Calculated properties

At the GGA-PBE level, tetragonal silicon disulfide (space group I-42d) shows a calculated largest eigenvalue gap in the neighborhood of the Fermi level of 3.256 eV and a calculated energy gap between occupied and unoccupied states of 3.256 eV. At the GGA-PBE level, a neutral Se vacancy (site 1 of 3) in a sheet of Sn2PtS3Se3 (27-atom cell) (remark: doubtful) shows a VBM depth below vacuum of 5.23 eV. At the GGA-PBEsol level, the (101) face of tetragonal CuO (cupric oxide) (space group P42/mmc) (10.1 Å thin film) shows a mean NN distance of 1.884 Å, a slab thickness between the outermost nuclei of 8.655 Å and a minimum atomic pair distance r_min of 1.833 Å. According to GGA-PBEsol, monoclinic GaAlAg2Se2Te2 (space group C2) has a mean separation ⟨d⟩ between gallium and its 4 closest neighbors of 2.531 Å. At the GGA-PBE level, the rhombohedral PbMg (11-20) surface (space group R-3m) (8.9 Å thin film) shows a specific surface energy of 0.50 J/m2. At the r²SCAN level, the tetragonal CrMo2 (110) surface (space group I4/mmm) (4.3 Å thin film) (remark: doubtful) shows a DOS within ~0.2 eV of E_F of 1.030 states/eV per atom. At the GGA-PBE level, S replacing N (S_N) (next to 3 Ga and 3 Y) in trigonal GaScYN3 (space group P3m1) ((0001)-oriented, in-plane biaxial strain of -3%, 1 of 12 sites doped) shows a substitution energy E_sub of 1.46 eV. According to GGA-PBE, the hexagonal NbTaC2 (11-20) surface (space group P-6m2) (5.5 Å thin film) (remark: doubtful: it includes the strain energy of another functional's geometry) has a specific surface energy of 2.08 J/m2. According to PBE+D3(BJ), the CuPt-ordered In2AsSb (11-20) surface (4.5 Å thin film) has an electron affinity of 3.43 eV. At the PBE+D3(BJ) level, a freestanding sheet of triclinic Re3Te2Se2Br (space group P-1) (layer number N = 1) shows a mean NN distance of 2.570 Å, a height difference Δz between the highest and lowest atoms of 8.304 Å, a cell length a of 6.664 Å and a lattice parameter b of 6.826 Å. At the GGA-PBE level, cubic CoV3 (space group Pm-3n) shows a DOS within ~0.4 eV of E_F of 1.028 states/eV per atom. According to MACE-MPA-0 (machine-learned potential), Hf (space group P6/mmm) has a volume of 22.3 Å³ per atom. As measured, Hf (P63/mmc) has a volume of 22.38 Å³/atom (diffraction). At the r²SCAN level, a neutral O vacancy (V_O) (site 2 of 6) in trigonal Zn3CdMg2O6 (space group P3m1) (48-site supercell, all Δμ = 0 relative to the elemental phases) shows a defect formation energy of 4.47 eV. At the GGA-PBE level, the orthorhombic NiPtSi2 (100) surface (space group Pmn21) (8.8 Å thin film) shows a DOS within ~0.2 eV of E_F of 0.447 states/eV per atom. At the GGA-PBE level, orthorhombic MoCr2B12 (space group Immm) (remark: doubtful: it includes the strain energy of another functional's geometry) shows a ΔE_f of -0.24 eV per atom. At the r²SCAN level, cubic PdSeS (space group P213) shows a ΔE_f of -0.27 eV per atom. According to DFT-LDA, orthorhombic Pt2Pd4Ge3 (space group Amm2) has a DOS within ~0.4 eV of E_F of 0.240 states/eV per atom. At the r²SCAN level, the (110) face of cubic NbO (niobium monoxide) (space group Pm-3m) (4.0 Å thin film) (remark: doubtful: it includes the strain energy of another functional's geometry) shows a specific surface energy of 2.88 J/m2. At the RPBE level, the rutile vanadium dioxide (001) surface (4.3 Å thin film) shows a specific surface energy of 1.28 J/m2. At the GGA-PBEsol level, the (111) surface of Ba2Si (space group Fm-3m) (18.5 Å film) shows a VBM depth below vacuum of 1.97 eV. At the GGA-PBE level, a neutral Ti vacancy (V_Ti) (site 2 of 2) in orthorhombic Ti3HfO8 (space group Cmmm) (24 atoms per supercell) (remark: doubtful: the moment doesn't fit the electron count, so bands are partly filled on this k-mesh) shows a total spin magnetic moment of the cell of 3.673 μ_B and a maximum local spin moment of 0.244 μ_B. According to PBE0@PBE, SbBr3 (space group C2/m) has a calculated largest eigenvalue gap in the neighborhood of the Fermi level of 3.671 eV and a calculated energy gap between occupied and unoccupied states of 3.671 eV. At the DFT-LDA level, the (010) surface of CrWB2 (space group Amm2) (9.1 Å film) (remark: doubtful) shows a mean NN distance of 1.979 Å, a slab thickness between the outermost nuclei of 7.541 Å and a minimum atomic pair distance r_min of 1.721 Å. At the GGA-PBEsol level, a (111) film of PtIn2 (about 15 Å thick, with Ga for the outermost In) shows a mean NN distance of 2.710 Å, a height difference Δz between the highest and lowest atoms of 11.88 Å and a distance from a substituted site to the nearest host atom in the film of 2.642 Å. According to GGA-PBEsol, Zn replacing Al (Zn_Al) in orthorhombic AlInMgO4 (space group Imma) (1 in every 4 substituted) has a substitution energy E_sub of 5.61 eV. According to GGA-PBEsol, a neutral O vacancy (V_O) (site 5 of 6) in monoclinic Ti2ZrPb3O9 (space group Cm) (30 atoms per supercell) has an average outward relaxation of the first-neighbor shell around the defect of 0.114 Å and a greatest distance moved by any host atom of 0.264 Å. According to GGA-PBE, Fe2Pd3Pt3 (space group Fmm2) has a ΔE_f of -0.15 eV per atom. According to GGA-PBEsol, the (110) surface of B2 NiAl (space group Pm-3m) (8.2 Å film) has a workfunction of 4.80 eV. When it is measured, the work function is 4.81 eV (CsCl structure (B2), (110) face, photoemission low-energy cutoff). At the r²SCAN level, the rhombohedral GaSbP6 (11-20) surface (space group R3m) (7.3 Å thin film) shows a VBM depth below vacuum of 5.20 eV. According to DFT-LDA, tetragonal Nb2CuLi5S8 (space group P-4m2) (two widely spaced dopants) (remark: doubtful: it includes the strain energy of another functional's geometry) has a defect–defect interaction energy (negative if attractive) of 0.112 eV. According to GGA-PBEsol, a slab model of the (100) surface of MgGeO3 (magnesium metagermanate) (≈11-Å-thick layer, indices in the ordered crystal's lattice basis) has a cell length a of 2.949 Å, a lattice parameter b of 6.462 Å, a mean NN distance of 1.866 Å and a height difference Δz between the highest and lowest atoms of 9.464 Å. At the GGA-PBE level, monoclinic WGeSi (space group C2/m) shows a cell length a of 8.709 Å, a lattice parameter b of 3.286 Å, a c of 6.592 Å, a theoretical density of 10.82 g/cm^3, a mean NN distance of 2.632 Å and a conventional unit cell angle β of 112.2 deg.